DFT results

Cr3Si-type Nb3Rh, biaxial ε∥ = -2%, (111) plane by HSE06 hybrid DFT → average DOS within approximately ±0.2 eV of the Fermi level 0.409 states/eV per atom, E(ε) − E(0) 14.02 meV per atom, mean in-plane stress σ∥ (positive = tensile) -6.920 GPa
Cu3GeS4 in I-42m by SOGGA → E_form -0.36 eV atom⁻¹
PtTe in R-3m, biaxial ε∥ = -1.6%, (0001) plane by r2SCAN+D3(BJ) → atomic volume 22.6 Å^3/atom [experimental value: unstrained PtTe (R-3m): volume = 22.65 Å³/atom (diffraction)]
inverse Heusler Co2GaNi by HSE06 hybrid DFT → calculated bandgap energy 0.00 eV
Al2HfTiZn4 in P-6m2 by GGA-PBEsol → bulk modulus 109 GPa
LiHgBr3 in C2/m, +1% biaxial strain in the (001) plane by rVV10 (remark: without LO-TO splitting) → highest-frequency Γ mode without LO–TO splitting 270 cm-1
ordered Cs0.5K0.5Br in R-3m by DFT-LDA → E_form -2.01 eV atom⁻¹
Mg2V2O7 in C2/m, -1.5% biaxial strain in the (100) plane by HSE06 hybrid DFT → calculated Eg (direct) 4.335 eV
Cu2ZnGeTe4 in I-42m by PET-MAD-S 1.6 (machine-learned potential) → wavenumber of the lowest-lying optical phonon at the Brillouin zone centre (negative if imaginary) 59.90 cm-1
La6O2Pb3 in I4/mmm by r2SCAN+rVV10 → atomic volume 29.3 Å^3/atom
CrCu3 in Pm-3m by PET-OMat-S (machine-learned potential) → bulk modulus 107 GPa
FeGeN2 in P63/mmc by HSE06 hybrid DFT → atomic volume 10.3 Å^3/atom
AsIMg2 in R3m by r2SCAN meta-GGA → ρ 3.799 g/cc, average nearest-neighbor distance 2.738 Å, cell parameter a 4.107 Å, cell parameter along the c axis 22.48 Å, average distance from the Mg site to its 3 nearest neighbors 2.671 Å
NiSi2Zr2 in Immm by GGA-PBEsol → wavenumber of the lowest-lying optical phonon at the Brillouin zone centre (negative if imaginary) 145.3 cm-1
Cu3Ni2Zn in P6/mmm by PET-OMat-S (machine-learned potential) → wavenumber of the lowest-lying optical phonon at the Brillouin zone centre (negative if imaginary) -92.84 cm-1
AgGa6Zn in P4/mmm by PET-OMat-S (machine-learned potential) (remark: without LO-TO splitting) → highest-frequency Γ mode without LO–TO splitting 142 cm-1